zinc tantalate (ZnTa2O6) (P42/mnm) was studied in RPBE, where its atomic volume equals 12.1 Å^3/atom. Experimentally, ZnTa2O6 (Pbcn) has a volume of 11.32 Å³/atom (diffraction). zinc-blende ZnS (F-43m) was studied in rev-vdW-DF2, where its atomic volume equals 19.8 Å^3/atom. When it is measured, the volume is 20.51 Å³/atom (diffraction). KY(TeO3)2 (Pnma) was studied in HSE06 hybrid DFT, where its atomic volume equals 18.2 Å^3/atom. Experimentally, it has a volume of 17.39 Å³/atom (298 K, diffraction). Within HSEsol, CsSmCdSe3 (Cmcm) is found to have an atomic volume of 31.6 Å^3/atom. Experiment gives it a volume of 31.66 Å³/atom (153 K, diffraction). iodine chloride (ICl) (P21/c) was studied in r2SCAN+D3, where its atomic volume equals 34.4 Å^3/atom. When ICl (P21/c) is measured, the volume is 35.72 Å³/atom (diffraction). Ba2SmInSe5 (Cmc21) was studied in DFT (PBE), where its atomic volume equals 31.2 Å^3/atom. Measurements on it find a volume of 29.67 Å³/atom (153 K, diffraction). L10 PtHg was studied in vdW-DF3-opt2, where its atomic volume equals 17.6 Å^3/atom. When it is measured, the volume is 16.88 Å³/atom (diffraction). Within vdW-DF2, Cd3As2 (I41/acd) is found to have an atomic volume of 30.2 Å^3/atom. When it is measured, the volume is 25.36 Å³/atom (100 K, diffraction). Fe7C3 (Pnma) was studied in B3LYP (remark: it relaxed far from the starting structure), where its atomic volume equals 10.2 Å^3/atom. In experiments on it, the volume is 9.31 Å³/atom (diffraction). B20 cobalt monosilicide was studied in optB86b-vdW, where its atomic volume equals 10.8 Å^3/atom. Within rev-vdW-DF2, NaCaB5O6(OH)6·5H2O (P-1) is found to have an atomic volume of 8.4 Å^3/atom. Experimentally, NaCaB5O6(OH)6·5H2O (P-1) has a volume of 8.61 Å³/atom (diffraction). Within r2SCAN meta-GGA, orthorhombic Ruddlesden–Popper La4310 (Cmce) is found to have an atomic volume of 12.2 Å^3/atom. As measured, it has a volume of 12.16 Å³/atom (diffraction). sodalite-type Ca4Al6WO16 (I-43m) was studied in HSE06+D3 (remark: D3 may have made this false), where its atomic volume equals 14.9 Å^3/atom. In the lab, Ca4Al6WO16 (I-43m) shows a volume of 14.85 Å³/atom (diffraction). CrB-type niobium monoboride (Cmcm) was studied in B3LYP, where its atomic volume equals 11.6 Å^3/atom. When it is measured, the volume is 11.39 Å³/atom (diffraction). skutterudite LaOs4Sb12 was studied in rev-vdW-DF2, where its atomic volume equals 24.3 Å^3/atom. lead monoxide (PbO) (P4/nmm) was studied in DFT (PBEsol), where its atomic volume equals 20.2 Å^3/atom. Experiment gives it a volume of 19.68 Å³/atom (77 K, diffraction).